Simulation summary

formula & space group & system & functional & remark & computed E$_g$ [eV] & experiment \\
\hline
TeAsCl & P63mc & sheet, 2 layers & HISS & - & 0.8 & - \\
LiH3O2 & C2/m & - & HSE06+D3 & - & 6.9 & - \\
K6Na6BiSb3 & Cm & - & DFT-PBEsol & - & 0.3 & - \\
IrSiTe & P2$_1$/c & (100) slab, 5.8 Å thick & DFT-HSE06 & - & 0.6 & - \\
nickel (Ni) & R$\bar{3}$m & (10$\bar{1}$1) slab, 10.5 Å thick & HISS & - & 0.0 & bulk Ni (Fm-3m): band gap = 0 eV (a metal, no gap) \\
Al2Ga2TeSeS2 & Cm & - & rev-vdW-DF2 & - & 1.1 & - \\
Sc$_3$BiSe$_6$ & P2$_1$/m & - & r2SCANh & - & 2.0 & - \\
CrPt$_5$ & Cmmm & (010) slab, 11.7 Å thick & HISS & - & 0.0 & - \\
ScHfP$_2$ & R$\bar{3}$m & (11$\bar{2}$0) slab, 12.9 Å thick & optB86b-vdW & - & 0.0 & - \\
NaH$_2$I & P2$_1$/m & - & HSE06+D3 & - & 5.4 & - \\
Ge$_5$Si & P2$_1$/m & (010) slab, 4.0-Å-thick slab passivated with hydrogen & HISS & - & 3.0 & - \\
ZrCuSn & Pnma & - & DFT-r2SCAN & - & 0.0 & - \\
ScAlTe$_3$ & R$\bar{3}$ & - & DFT-HSE06 & - & 0.9 & - \\
NbCrN & P4/nmm & - & r2SCAN+rVV10 & - & 0.0 & - \\
Co$_8$Sn & I4/mmm & (101) slab, 9.7 Å thick & DFT-r2SCAN & - & 0.0 & - \\
MnCo$_3$Al$_4$ & P4/mmm & (110) slab, 8.0 Å thick & DFT-r2SCAN & - & 0.0 & - \\
ZrSSe & Cmc2$_1$ & - & GW (G0W0 from PBEsol) & - & 1.4 & ZrSSe (P-3m1): band gap = 1.46 eV (single crystal, n-type, approximate) \\
BeZn$_3$Se$_4$ & R3m & (11$\bar{2}$0) slab, 5.8 Å thick & HISS & - & 3.3 & - \\
NbTi$_2$Se$_6$ & C2/m & - & DFT-HSE06 & - & 0.0 & - \\
Ti2Ru3Al & P4/mmm & - & DFT-HSE06 & - & 0.0 & - \\
HgGeSe & P2$_1$/m & (100) slab, 7.9 Å thick & DFT-r2SCAN & doubtful: this method may have relaxed the cell to another structure than the given one & 0.8 & - \\
Sc5ZrRu6 & Immm & (001) surface, 20.2 Å film & DFT-r2SCAN & - & 0.0 & - \\
WRu$_2$Si & P4/mmm & (110) slab, 4.0 Å thick & HSEsol+SOC & - & 0.0 & - \\
ZrTi$_2$V$_2$N$_5$ & I4/mmm & (110) slab, 8.5 Å thick & DFT-r2SCAN & - & 0.0 & - \\
Cd3Hg2S4Se & I-4m2 & (100) surface, 8.3 Å film & r2SCAN+D3(BJ) & - & 1.3 & - \\
HfTi3As2P2 & P3m1 & (11-20) surface, 7.1 Å film & optB88-vdW & - & 0.0 & - \\
Au$_2$Ag$_6$Sb & Immm & (010) slab, 4.3 Å thick & DFT-HSE06 & - & 0.0 & - \\
ZrNbAlC & P$\bar{3}$m1 & - & DFT-HSE06 & - & 0.0 & - \\
Sr$_3$Cr$_2$O$_8$ & C2 & (100) slab, 8.6 Å thick & DFT-PBEsol & - & 0.0 & - \\
Bi$_3$CuGeSe$_7$ & P6$_3$ & - & DFT-HSE06 & - & 1.9 & - \\
LaGaO3 & Imma & - & DFT-HSE06 & - & 5.2 & LaGaO3 (Pnma): band gap = 4.4 eV \\
WMoS$_3$Se & Cm & sheet, layer number N = 1 & evGW0@PBEsol & - & 2.6 & - \\